Relaxed structures from a DFT study of interstitial C in ZrO2 (P21/c)

They can include metastable forms and reference structures, such as a clean host or a free molecule. Learned potentials proposed many of the starting structures, and made any amorphous part.

A periodic cell (CO48Zr24, charge -2), relaxed in r2SCAN with forces of up to 0.30 eV/Å left:
73
Lattice="6.0144 -5.2253 -5.2696 6.0144 5.2253 -5.2696 3.4302 0 10.5104" pbc="T T T"
O 8.501 0.87 -7.06
Zr 10.266 -0.214 -6.78
Zr 7.349 -2.834 -6.389
Zr 7.343 2.409 -6.345
O 9.066 -1.738 -6.089
O 6.241 -1.209 -5.293
O 10.89 1.26 -5.346
O 11.424 -1.273 -5.162
O 6.23 4.002 -5.121
O 8.213 -3.584 -4.543
O 8.048 1.796 -4.432
Zr 9.845 -2.389 -4.195
Zr 9.783 2.857 -4.135
Zr 6.926 0.153 -3.755
Zr 6.898 -4.933 -3.703
Zr 12.045 0.238 -3.736
O 8.839 -0.715 -3.543
O 6.744 -2.114 -3.121
O 5.334 1.394 -2.763
O 5.215 -4 -2.732
O 10.517 1.39 -2.725
C 5.795 -1.318 -2.5
O 11.019 -1.338 -2.513
O 5.822 3.881 -2.506
O 2.514 0.928 -1.877
O 7.642 -4.383 -1.792
O 7.718 0.9 -1.845
O 12.823 0.899 -1.818
Zr 4.26 -0.256 -1.597
Zr 9.422 -0.195 -1.546
Zr 14.547 -0.203 -1.53
Zr 6.453 -2.813 -1.072
Zr 6.48 2.37 -1.134
O 3.009 -1.701 -0.768
O 8.218 -1.699 -0.808
O 8.2 3.483 -0.804
O 4.937 1.267 -0.131
O 10.056 1.28 -0.121
O 10.557 -1.252 0.095
O 5.339 -1.28 0.207
O 7.24 -3.485 0.843
O 7.244 1.719 0.801
O 12.391 1.726 0.798
Zr 8.966 -2.37 1.085
Zr 8.944 2.84 1.106
Zr 6.019 0.223 1.519
Zr 11.213 0.231 1.515
O 7.755 -0.878 1.812
O 12.903 -0.909 1.819
O 7.759 4.353 1.82
O 2.594 -0.872 1.865
O 9.593 -3.872 2.503
O 9.624 1.35 2.494
O 4.461 1.362 2.51
O 10.104 -1.349 2.684
O 4.937 -1.31 2.789
O 10.071 3.89 2.759
O 6.802 0.907 3.421
Zr 8.536 -0.2 3.7
Zr 3.354 -0.211 3.753
Zr 5.624 -2.806 4.18
Zr 5.623 2.4 4.152
O 7.346 3.51 4.441
O 7.314 -1.68 4.457
O 9.224 -3.927 5.137
O 4.034 1.294 5.136
O 9.177 1.295 5.122
O 4.486 -1.259 5.391
O 6.383 1.732 6.043
Zr 8.141 -2.377 6.371
Zr 8.124 2.846 6.365
Zr 5.18 0.238 6.784
O 6.778 -0.937 7.078

A periodic cell (CO48Zr24, charge -1, atomic moments summing to 0.7 μB), relaxed in r2SCAN with forces of up to 0.34 eV/Å left:
73
Lattice="6.0144 -5.2253 -5.2696 6.0144 5.2253 -5.2696 3.4302 0 10.5104" pbc="T T T"
O 8.5 0.873 -7.06
Zr 10.257 -0.207 -6.79
Zr 7.343 -2.833 -6.38
Zr 7.342 2.419 -6.361
O 9.069 -1.746 -6.105
O 10.887 1.254 -5.343
O 11.425 -1.277 -5.171
O 6.212 -1.229 -5.25
O 6.236 3.999 -5.137
O 8.171 -3.544 -4.517
O 8.052 1.831 -4.425
Zr 9.842 -2.38 -4.193
Zr 9.803 2.863 -4.142
Zr 6.94 0.204 -3.795
Zr 6.899 -4.962 -3.714
Zr 12.035 0.215 -3.725
O 8.855 -0.687 -3.575
O 6.808 -1.997 -3.008
O 5.331 1.417 -2.761
O 5.245 -3.947 -2.737
O 10.501 1.386 -2.726
C 5.822 -1.298 -2.479
O 11.005 -1.344 -2.511
O 5.823 3.902 -2.516
O 2.498 0.896 -1.853
O 7.633 -4.408 -1.782
O 7.657 0.835 -1.839
O 12.806 0.871 -1.81
Zr 4.239 -0.214 -1.536
Zr 9.403 -0.211 -1.546
Zr 14.541 -0.209 -1.541
Zr 6.477 2.384 -1.14
Zr 6.464 -2.868 -1.035
O 3.03 -1.705 -0.786
O 8.221 -1.726 -0.798
O 8.225 3.45 -0.839
O 4.919 1.282 -0.128
O 10.043 1.261 -0.124
O 10.555 -1.265 0.102
O 5.362 -1.255 0.186
O 7.232 1.733 0.799
O 12.368 1.736 0.798
O 7.233 -3.494 0.862
Zr 8.965 -2.378 1.094
Zr 8.949 2.833 1.096
Zr 6.033 0.232 1.528
Zr 11.192 0.216 1.517
O 7.767 -0.869 1.809
O 12.913 -0.882 1.804
O 2.618 -0.848 1.837
O 7.769 4.354 1.805
O 9.609 -3.875 2.507
O 9.615 1.348 2.493
O 4.463 1.362 2.515
O 10.108 -1.343 2.702
O 10.091 3.889 2.742
O 4.942 -1.32 2.773
O 6.797 0.886 3.441
Zr 3.365 -0.213 3.747
Zr 8.532 -0.204 3.705
Zr 5.596 -2.821 4.156
Zr 5.618 2.398 4.16
O 7.318 -1.727 4.424
O 7.354 3.49 4.428
O 9.201 -3.931 5.138
O 4.034 1.277 5.148
O 9.197 1.289 5.119
O 4.506 -1.27 5.384
O 6.375 1.741 6.062
Zr 8.075 -2.408 6.322
Zr 8.115 2.852 6.361
Zr 5.18 0.23 6.78
O 6.864 -0.902 7.063

A periodic cell (CO48Zr24, charge -1, atomic moments summing to 0.6 μB), relaxed in r2SCAN with forces of up to 0.30 eV/Å left:
73
Lattice="6.0144 -5.2253 -5.2696 6.0144 5.2253 -5.2696 3.4302 0 10.5104" pbc="T T T"
O 8.511 0.818 -7.067
Zr 10.267 -0.255 -6.807
Zr 7.341 -2.864 -6.401
Zr 7.341 2.362 -6.377
O 9.078 -1.792 -6.144
O 10.916 1.225 -5.393
O 6.227 -1.309 -5.183
O 11.364 -1.31 -5.173
O 6.254 3.93 -5.177
O 8.067 -3.458 -4.5
O 8.049 1.742 -4.402
Zr 9.832 -2.424 -4.207
Zr 9.785 2.821 -4.115
Zr 6.892 0.148 -3.753
Zr 12.06 0.179 -3.752
O 8.663 -0.881 -3.522
O 5.301 -3.932 -2.77
O 5.313 1.314 -2.776
O 10.483 1.294 -2.772
O 5.784 -1.425 -2.568
O 5.844 3.86 -2.556
O 10.953 -1.371 -2.533
O 7.692 -4.291 -1.942
O 7.489 0.558 -1.78
O 2.505 0.818 -1.814
O 12.806 0.875 -1.847
Zr 9.351 -0.266 -1.55
Zr 14.53 -0.25 -1.565
Zr 4.251 -0.275 -1.533
C 8.624 2.961 -1.411
Zr 6.511 2.348 -1.169
Zr 6.465 -2.882 -1.134
Zr 11.535 2.388 -1.145
O 8.244 -1.842 -0.857
O 3.073 -1.813 -0.828
O 7.952 3.946 -0.662
O 10.083 1.15 -0.106
O 4.901 1.202 -0.133
O 5.396 -1.323 0.075
O 10.548 -1.33 0.096
O 7.25 -3.559 0.772
O 7.256 1.749 0.754
O 12.357 1.716 0.789
Zr 8.971 -2.445 1.06
Zr 8.986 2.786 1.077
Zr 0.886 0.225 1.488
Zr 6.073 0.188 1.453
Zr 11.205 0.166 1.503
O 7.816 -0.886 1.744
O 2.699 -0.738 1.659
O 12.942 -0.91 1.781
O 7.749 4.27 1.868
O 9.628 -3.92 2.476
O 4.518 1.342 2.469
O 9.63 1.324 2.487
O 10.104 -1.378 2.713
O 5.082 -1.324 2.661
O 10.117 3.848 2.721
O 6.827 0.871 3.387
Zr 3.46 -0.182 3.617
Zr 8.517 -0.257 3.699
Zr 5.633 2.378 4.133
O 7.309 -1.755 4.408
O 7.343 3.474 4.449
O 9.18 -3.982 5.111
O 4.086 1.24 5.119
O 9.189 1.232 5.106
O 4.536 -1.29 5.373
O 6.395 1.701 6.055
Zr 8.07 -2.434 6.314
Zr 8.125 2.802 6.342
Zr 5.198 0.191 6.765
O 6.911 -0.91 7.053

A periodic cell (CO48Zr24), relaxed in r2SCAN with forces of up to 0.16 eV/Å left:
73
Lattice="6.0144 -5.2253 -5.2696 6.0144 5.2253 -5.2696 3.4302 0 10.5104" pbc="T T T"
O 8.524 0.848 -7.093
Zr 10.252 -0.245 -6.798
Zr 7.346 -2.862 -6.385
Zr 7.352 2.356 -6.343
O 9.068 -1.773 -6.107
O 10.914 1.225 -5.376
O 6.225 -1.307 -5.157
O 11.386 -1.317 -5.178
O 6.254 3.94 -5.153
O 8.069 -3.48 -4.467
O 8.081 1.676 -4.431
Zr 9.826 -2.413 -4.19
Zr 9.786 2.794 -4.062
Zr 12.068 0.175 -3.763
Zr 6.89 0.147 -3.734
O 8.654 -0.896 -3.48
O 5.306 -3.923 -2.757
O 5.304 1.303 -2.783
O 10.524 1.278 -2.763
O 5.775 -1.419 -2.54
O 10.971 -1.374 -2.541
O 5.789 3.857 -2.543
O 7.677 -4.366 -1.857
C 8.516 3.019 -1.916
O 2.508 0.835 -1.824
O 12.828 0.861 -1.847
O 7.509 0.587 -1.733
Zr 14.549 -0.233 -1.561
Zr 4.228 -0.299 -1.515
Zr 9.359 -0.268 -1.54
Zr 6.42 2.318 -1.182
Zr 6.471 -2.88 -1.106
O 8.257 -1.856 -0.852
O 8.031 3.689 -0.869
O 3.049 -1.783 -0.761
O 9.988 1.271 -0.156
O 4.88 1.2 -0.136
O 5.391 -1.327 0.1
O 10.547 -1.277 0.087
O 7.269 1.767 0.727
O 7.244 -3.528 0.805
O 12.348 1.708 0.76
Zr 8.975 -2.436 1.071
Zr 9.009 2.778 1.165
Zr 6.098 0.191 1.445
Zr 0.859 0.229 1.512
Zr 11.208 0.179 1.499
O 7.837 -0.866 1.747
O 2.66 -0.757 1.735
O 12.916 -0.91 1.784
O 7.795 4.302 1.791
O 9.634 -3.921 2.481
O 4.519 1.34 2.478
O 9.637 1.322 2.501
O 10.11 -1.376 2.73
O 5.122 -1.304 2.679
O 10.121 3.844 2.739
O 6.841 0.889 3.379
Zr 3.516 -0.146 3.628
Zr 8.526 -0.252 3.712
Zr 5.573 -2.844 4.114
Zr 5.653 2.39 4.129
O 7.319 -1.743 4.425
O 7.361 3.477 4.43
O 9.178 -3.976 5.118
O 9.192 1.238 5.115
O 4.097 1.259 5.13
O 4.461 -1.305 5.34
O 6.398 1.695 6.047
Zr 8.075 -2.43 6.331
Zr 8.113 2.806 6.341
Zr 5.196 0.195 6.768
O 6.878 -0.944 7.077

A periodic cell (CO96Zr48, charge -2), relaxed in r2SCAN with forces of up to 0.16 eV/Å left:
145
Lattice="-4.2916 10.4506 -5.2504 -4.2916 -10.4506 -5.2504 -6.8758 0 10.5295" pbc="T T T"
Zr -7.689 0.272 -8.953
O -8.785 -1.379 -7.757
O -6.942 -4.354 -7.07
O -6.943 0.815 -7.045
Zr -10.353 -0.228 -6.76
Zr -8.116 -2.838 -6.353
Zr -8.129 2.398 -6.325
O -6.376 -1.761 -6.076
O -6.358 3.502 -6.057
O -4.5 -9.17 -5.372
O -4.547 -3.947 -5.378
O -4.54 1.271 -5.364
O -4.527 6.497 -5.369
O -9.712 1.248 -5.326
O -9.209 -1.279 -5.125
O -7.367 -3.483 -4.434
O -7.35 1.737 -4.394
O -7.349 6.94 -4.449
Zr -5.59 -7.618 -4.133
Zr -10.793 -2.399 -4.142
Zr -5.621 -2.399 -4.148
Zr -5.627 2.839 -4.148
Zr -5.631 8.059 -4.147
Zr -3.372 -5.078 -3.749
Zr -8.561 -5.001 -3.717
Zr -8.546 0.22 -3.718
Zr -3.396 0.224 -3.722
Zr -8.56 5.438 -3.73
Zr -3.398 5.446 -3.732
O -6.943 -6.148 -3.444
O -11.967 -0.876 -3.436
O -6.812 -0.874 -3.438
O -6.821 4.35 -3.433
O -3.556 -7.367 -3.123
O -5.085 -9.251 -2.727
O -10.157 -3.874 -2.728
O -4.963 -3.825 -2.748
O -10.121 1.343 -2.72
O -4.962 1.35 -2.733
O -4.982 6.555 -2.745
C -4.503 -6.559 -2.505
O -9.642 -1.344 -2.499
O -4.471 -1.322 -2.507
O -9.656 3.882 -2.472
O -4.487 3.881 -2.51
O -7.814 -4.331 -1.818
O -2.589 -4.333 -1.832
O -12.929 0.877 -1.837
O -7.797 0.86 -1.79
O -2.63 0.883 -1.807
O -7.808 6.087 -1.795
Zr -6.035 -5.494 -1.598
Zr -11.212 -0.213 -1.513
Zr -6.053 -0.221 -1.521
Zr -6.065 5.004 -1.523
Zr -3.821 -2.857 -1.122
Zr -8.973 -2.84 -1.098
Zr -8.975 2.391 -1.093
Zr -3.815 2.399 -1.08
Zr -8.985 7.612 -1.088
O -7.282 -6.956 -0.776
O -12.395 -1.735 -0.802
O -7.245 -1.737 -0.81
O -2.091 -1.733 -0.816
O -7.252 3.479 -0.812
O -2.113 3.508 -0.817
O -7.26 8.683 -0.801
O -10.552 -3.955 -0.1
O -5.383 -3.963 -0.117
O -10.529 1.265 -0.104
O -5.413 1.266 -0.111
O -10.562 6.491 -0.094
O -5.412 6.496 -0.116
O -10.074 -6.488 0.116
O -10.073 -1.265 0.133
O -4.915 -1.272 0.115
O -10.059 3.95 0.133
O -4.942 3.958 0.109
O -4.95 -6.514 0.206
O -13.249 1.625 0.732
O -8.244 -8.712 0.827
O -13.373 -3.483 0.839
O -8.224 -3.483 0.829
O -8.225 1.744 0.84
O -3.074 1.718 0.818
O -8.238 6.96 0.838
Zr -6.507 -7.615 1.12
Zr -11.647 -2.384 1.124
Zr -6.482 -2.407 1.095
Zr -11.636 2.831 1.109
Zr -6.492 2.832 1.111
Zr -9.408 -5.007 1.534
Zr -9.406 0.214 1.54
Zr -4.249 0.22 1.527
Zr -9.422 5.442 1.548
O -12.63 4.512 1.737
O -7.685 -6.093 1.838
O -12.841 -0.894 1.842
O -7.671 -0.874 1.811
O -2.56 -0.923 1.83
O -7.683 4.361 1.814
O -10.981 -3.879 2.523
O -5.84 -3.889 2.519
O -10.98 1.342 2.53
O -5.836 1.339 2.513
O -10.954 6.605 2.544
O -10.49 -6.577 2.708
O -5.359 -1.36 2.745
O -5.375 3.878 2.747
O -10.497 -1.346 2.759
O -10.459 3.87 2.779
O -10.501 9.124 2.769
O -8.666 -4.355 3.467
O -3.531 0.843 3.467
O -8.654 0.863 3.461
O -8.66 6.095 3.473
Zr -12.073 -5.442 3.728
Zr -12.088 -0.225 3.75
Zr -6.918 -0.224 3.734
Zr -12.057 5.017 3.743
Zr -6.926 5.009 3.74
Zr -6.93 -5.443 3.752
Zr -9.829 -8.061 4.149
Zr -9.843 -2.832 4.182
Zr -9.842 2.387 4.172
Zr -4.677 2.399 4.153
Zr -9.839 7.634 4.177
O -8.098 -6.974 4.436
O -8.103 -1.738 4.443
O -8.1 3.472 4.441
O -6.269 1.267 5.144
O -10.928 -6.447 5.237
O -10.932 -1.256 5.389
O -5.784 -1.273 5.378
O -10.91 3.958 5.398
O -10.93 9.199 5.405
O -9.113 -3.423 6.099
O -9.084 1.744 6.093
Zr -7.373 -2.393 6.375
Zr -7.346 2.833 6.361
Zr -5.12 0.215 6.778
O -8.527 -0.85 7.084
O -8.537 4.355 7.063
O -6.689 1.346 7.777
Zr -7.781 -0.213 9.016

A periodic cell (CO96Zr48, charge -1, atomic moments summing to 0.6 μB), relaxed in r2SCAN with forces of up to 0.17 eV/Å left:
145
Lattice="-4.2916 10.4506 -5.2504 -4.2916 -10.4506 -5.2504 -6.8758 0 10.5295" pbc="T T T"
Zr -7.683 0.218 -8.973
O -8.765 -1.331 -7.757
O -6.91 -4.342 -7.064
O -6.935 0.859 -7.034
Zr -10.344 -0.216 -6.765
Zr -8.087 -2.817 -6.351
Zr -8.11 2.395 -6.337
O -6.355 -1.743 -6.073
O -6.371 3.452 -6.061
O -4.54 -9.182 -5.367
O -4.526 -3.959 -5.367
O -9.691 1.266 -5.359
O -4.523 6.499 -5.385
O -4.546 1.274 -5.342
O -9.199 -1.272 -5.133
O -7.342 -3.474 -4.419
O -7.396 1.774 -4.363
Zr -5.639 -7.625 -4.159
Zr -10.78 -2.411 -4.151
Zr -5.622 8.069 -4.167
Zr -5.61 -2.392 -4.147
Zr -5.666 2.857 -4.074
Zr -3.364 5.446 -3.758
Zr -8.538 -5.002 -3.72
Zr -3.388 -5.014 -3.728
Zr -8.552 0.19 -3.707
Zr -3.397 0.229 -3.714
Zr -8.539 5.484 -3.746
O -6.73 4.528 -3.574
O -6.786 -0.848 -3.473
O -6.799 -6.09 -3.443
O -11.969 -0.886 -3.433
O -4.914 6.608 -2.763
O -4.962 -9.103 -2.737
O -10.125 -3.909 -2.732
O -4.962 -3.885 -2.74
O -4.972 1.329 -2.723
O -10.14 1.353 -2.734
O -4.359 3.926 -2.558
O -4.477 -6.576 -2.508
O -9.668 -1.397 -2.524
O -4.491 -1.344 -2.511
O -9.614 3.902 -2.518
O -7.738 6.222 -1.911
O -7.799 -4.38 -1.79
O -2.639 -4.364 -1.806
O -12.942 0.859 -1.784
O -2.647 0.891 -1.803
O -7.968 0.587 -1.727
Zr -5.985 5.073 -1.605
Zr -6.051 -5.453 -1.523
Zr -11.195 -0.224 -1.508
Zr -6.101 -0.23 -1.508
C -6.857 3.008 -1.369
Zr -8.979 -2.851 -1.093
Zr -3.822 -2.822 -1.111
Zr -8.951 2.385 -1.12
Zr -3.897 2.418 -1.1
Zr -8.967 7.615 -1.102
O -7.235 -6.974 -0.811
O -7.201 -1.834 -0.836
O -12.384 -1.735 -0.799
O -2.079 -1.735 -0.843
O -2.106 3.484 -0.824
O -7.248 8.732 -0.796
O -7.52 3.995 -0.603
O -10.549 -3.962 -0.091
O -5.392 -3.967 -0.111
O -10.565 1.232 -0.073
O -5.367 1.192 -0.064
O -10.539 6.49 -0.106
O -5.356 6.51 -0.11
O -10.061 -6.501 0.137
O -4.909 -6.493 0.111
O -10.046 -1.286 0.125
O -4.915 -1.292 0.122
O -10.118 3.948 0.141
O -4.904 3.967 0.142
O -8.219 -8.707 0.834
O -13.36 -3.462 0.831
O -8.229 -3.487 0.843
O -3.073 -3.43 0.783
O -13.384 1.742 0.848
O -8.216 1.777 0.814
O -3.08 1.752 0.825
O -8.203 6.925 0.807
Zr -6.477 -7.615 1.113
Zr -11.631 -2.386 1.123
Zr -6.489 -2.402 1.109
Zr -11.642 2.822 1.124
Zr -6.477 2.82 1.118
Zr -9.399 0.229 1.525
Zr -4.245 0.205 1.531
Zr -9.397 5.422 1.544
Zr -9.407 -5.011 1.55
O -7.671 -6.1 1.824
O -12.817 -0.862 1.835
O -7.657 -0.852 1.793
O -2.501 -0.861 1.804
O -12.829 4.345 1.837
O -7.7 4.299 1.914
O -10.971 -3.873 2.537
O -5.841 -3.878 2.519
O -10.979 1.343 2.546
O -5.83 1.353 2.528
O -10.971 6.562 2.52
O -10.492 -6.575 2.767
O -10.484 -1.334 2.756
O -5.346 -1.34 2.752
O -10.503 3.876 2.769
O -5.334 3.877 2.758
O -10.499 9.105 2.756
O -8.651 -4.364 3.471
O -8.651 0.878 3.452
O -3.5 0.869 3.453
O -8.647 6.105 3.462
Zr -6.912 -5.455 3.746
Zr -6.921 -0.213 3.738
Zr -12.079 -5.453 3.757
Zr -12.06 -0.208 3.76
Zr -12.078 4.992 3.763
Zr -6.921 4.991 3.755
Zr -9.836 -8.065 4.172
Zr -9.833 -2.832 4.169
Zr -9.848 2.397 4.189
Zr -4.678 2.39 4.162
Zr -9.828 7.625 4.16
O -8.114 -6.975 4.448
O -8.094 -1.747 4.439
O -8.113 3.483 4.482
O -6.257 1.265 5.153
O -10.932 -6.497 5.391
O -10.912 -1.264 5.389
O -5.777 -1.267 5.382
O -10.932 3.955 5.385
O -10.924 9.19 5.386
O -9.08 -3.484 6.093
O -9.081 1.74 6.098
Zr -7.345 -2.396 6.371
Zr -7.347 2.828 6.378
Zr -5.104 0.213 6.791
O -8.533 -0.867 7.074
O -8.496 4.381 7.066
O -6.683 1.341 7.782
Zr -7.793 -0.202 8.993

A periodic cell (CO48Zr24, charge -1, atomic moments summing to 0.7 μB), relaxed in r2SCAN with forces of up to 0.16 eV/Å left:
73
Lattice="6.0144 -5.2253 -5.2696 6.0144 5.2253 -5.2696 3.4302 0 10.5104" pbc="T T T"
O 8.551 0.837 -7.097
Zr 10.29 -0.258 -6.818
Zr 7.374 -2.862 -6.389
Zr 7.356 2.349 -6.387
O 9.091 -1.764 -6.096
O 10.957 1.232 -5.472
O 6.28 -1.292 -5.168
O 11.402 -1.306 -5.165
O 6.274 3.92 -5.17
O 8.097 -3.481 -4.455
O 8.099 1.693 -4.497
Zr 9.856 2.835 -4.255
Zr 9.843 -2.411 -4.155
Zr 12.087 0.185 -3.753
Zr 6.916 0.182 -3.745
O 8.665 -0.862 -3.451
O 5.363 -3.936 -2.792
O 5.312 1.318 -2.783
C 10.513 1.271 -2.799
O 5.819 -1.415 -2.563
O 10.994 -1.447 -2.534
O 5.845 3.835 -2.536
O 9.492 1.952 -2.296
O 7.69 -4.4 -1.861
O 2.537 0.839 -1.824
O 12.891 0.874 -1.842
O 7.456 0.655 -1.716
Zr 4.286 -0.243 -1.563
Zr 9.384 -0.223 -1.5
Zr 6.519 -2.889 -1.147
Zr 6.477 2.352 -1.098
O 8.268 -1.852 -0.86
O 3.078 -1.764 -0.883
O 8.15 3.515 -0.775
O 4.895 1.25 -0.12
O 10.107 1.206 -0.042
O 5.432 -1.282 0.058
O 10.557 -1.313 0.096
O 7.281 -3.551 0.763
O 7.252 1.715 0.814
O 12.43 1.706 0.8
Zr 8.981 -2.444 1.068
Zr 8.981 2.802 1.091
Zr 0.926 0.185 1.502
Zr 6.063 0.181 1.502
Zr 11.22 0.177 1.511
O 7.821 -0.902 1.773
O 12.96 -0.906 1.776
O 2.674 -0.846 1.76
O 7.809 4.301 1.832
O 9.661 -3.916 2.48
O 4.484 1.296 2.493
O 9.642 1.315 2.518
O 10.137 -1.374 2.724
O 5.056 -1.309 2.722
O 10.146 3.846 2.711
O 6.836 0.851 3.419
Zr 3.406 -0.289 3.694
Zr 8.559 -0.245 3.703
Zr 8.56 4.966 3.709
Zr 5.622 2.345 4.127
Zr 5.662 -2.842 4.168
O 7.387 -1.766 4.422
O 7.365 3.454 4.426
O 9.23 -3.985 5.106
O 4.071 1.201 5.115
O 9.196 1.237 5.119
O 4.535 -1.321 5.351
O 6.379 1.714 6.066
Zr 8.141 -2.432 6.335
Zr 8.117 2.8 6.329
Zr 5.212 0.182 6.76
O 6.949 -0.895 7.026

A periodic cell (CO48Zr24, charge -1, atomic moments summing to 0.6 μB), relaxed in r2SCAN with forces of up to 0.33 eV/Å left:
73
Lattice="6.0144 -5.2253 -5.2696 6.0144 5.2253 -5.2696 3.4302 0 10.5104" pbc="T T T"
O 8.546 0.862 -7.111
Zr 10.255 -0.233 -6.793
Zr 7.372 -2.869 -6.354
Zr 7.374 2.363 -6.365
O 9.065 -1.744 -6.048
O 10.95 1.24 -5.394
O 6.261 -1.287 -5.145
O 11.373 -1.273 -5.131
O 6.264 3.918 -5.137
O 8.142 1.658 -4.534
O 8.068 -3.494 -4.396
Zr 9.842 2.791 -4.177
Zr 9.815 -2.425 -4.11
Zr 6.909 0.177 -3.739
Zr 12.076 0.185 -3.721
O 8.635 -0.862 -3.415
O 5.341 -3.943 -2.755
O 5.338 1.319 -2.764
O 10.544 1.302 -2.759
O 5.809 -1.46 -2.553
O 10.99 -1.412 -2.525
O 5.789 3.85 -2.506
O 7.943 1.335 -2.004
O 7.642 -4.457 -1.799
O 12.824 0.819 -1.783
O 2.563 0.857 -1.796
Zr 9.376 -0.263 -1.49
Zr 4.347 -0.226 -1.515
Zr 14.562 -0.249 -1.528
C 7.274 0.352 -1.244
Zr 6.538 -2.879 -1.108
Zr 6.426 2.423 -1.009
O 8.403 -2.058 -0.881
O 3.084 -1.741 -0.815
O 8.196 3.55 -0.713
O 10.044 1.249 -0.101
O 4.793 1.287 -0.048
O 5.404 -1.318 0.115
O 10.578 -1.299 0.115
O 12.39 1.709 0.805
O 7.223 -3.489 0.865
O 7.17 1.877 0.96
Zr 8.998 -2.463 1.093
Zr 8.985 2.84 1.122
Zr 6.104 0.207 1.463
Zr 11.198 0.188 1.508
Zr 0.905 0.165 1.552
O 7.842 -0.869 1.742
O 2.625 -0.947 1.839
O 12.927 -0.912 1.795
O 7.826 4.383 1.84
O 9.663 -3.919 2.525
O 4.478 1.289 2.535
O 9.634 1.318 2.517
O 4.976 -1.387 2.734
O 10.132 -1.381 2.746
O 10.139 3.856 2.741
O 6.801 0.797 3.445
Zr 3.409 -0.27 3.746
Zr 8.548 -0.25 3.718
Zr 5.624 -2.869 4.149
Zr 5.626 2.337 4.147
O 7.382 -1.8 4.405
O 7.375 3.426 4.42
O 9.214 -3.991 5.14
O 9.203 1.237 5.131
O 4.091 1.187 5.18
O 4.577 -1.319 5.38
O 6.392 1.707 6.074
Zr 8.114 -2.446 6.349
Zr 8.108 2.803 6.354
Zr 5.235 0.176 6.806
O 6.962 -0.896 7.062

A periodic cell (CO48Zr24, charge -1, net moment 1 μB), relaxed in HSE06 with forces of up to 0.43 eV/Å left:
73
Lattice="6.0144 -5.2253 -5.2696 6.0144 5.2253 -5.2696 3.4302 0 10.5104" pbc="T T T"
O 8.518 0.828 -7.082
Zr 10.263 -0.256 -6.811
Zr 7.347 -2.863 -6.397
Zr 7.345 2.362 -6.375
O 9.071 -1.781 -6.13
O 10.926 1.226 -5.401
O 6.217 -1.307 -5.177
O 11.349 -1.309 -5.164
O 6.242 3.929 -5.17
O 8.073 -3.467 -4.513
O 8.059 1.734 -4.415
Zr 9.827 -2.427 -4.21
Zr 9.783 2.826 -4.124
Zr 12.064 0.181 -3.751
Zr 6.898 0.148 -3.749
O 8.658 -0.893 -3.507
O 5.31 -3.932 -2.776
O 5.327 1.315 -2.783
O 10.494 1.3 -2.78
O 5.773 -1.424 -2.56
O 5.831 3.861 -2.551
O 10.945 -1.373 -2.528
O 7.697 -4.28 -1.956
O 12.814 0.882 -1.86
O 7.5 0.564 -1.794
O 2.512 0.829 -1.827
Zr 9.351 -0.268 -1.553
Zr 14.525 -0.251 -1.565
Zr 4.247 -0.273 -1.538
C 8.614 2.966 -1.408
Zr 6.522 2.349 -1.166
Zr 6.47 -2.884 -1.133
Zr 11.546 2.386 -1.143
O 3.065 -1.804 -0.821
O 8.239 -1.832 -0.844
O 7.944 3.952 -0.645
O 4.912 1.2 -0.138
O 10.094 1.153 -0.113
O 5.389 -1.321 0.079
O 10.539 -1.333 0.103
O 7.262 1.741 0.747
O 7.255 -3.565 0.761
O 12.368 1.707 0.775
Zr 8.968 -2.445 1.057
Zr 8.976 2.791 1.076
Zr 0.893 0.227 1.492
Zr 6.075 0.187 1.457
Zr 11.208 0.169 1.502
O 2.694 -0.745 1.663
O 7.811 -0.893 1.755
O 12.933 -0.916 1.792
O 7.74 4.263 1.886
O 9.638 -3.919 2.471
O 4.521 1.335 2.468
O 9.64 1.327 2.478
O 10.096 -1.377 2.72
O 5.072 -1.323 2.665
O 10.104 3.85 2.729
O 6.832 0.877 3.378
Zr 3.441 -0.198 3.619
Zr 8.515 -0.256 3.695
Zr 5.635 2.375 4.138
O 7.308 -1.747 4.42
O 7.335 3.481 4.463
O 9.192 -3.982 5.105
O 4.094 1.235 5.111
O 9.2 1.233 5.099
O 4.53 -1.298 5.383
O 6.399 1.691 6.043
Zr 8.068 -2.433 6.314
Zr 8.117 2.802 6.34
Zr 5.201 0.189 6.768
O 6.905 -0.917 7.063
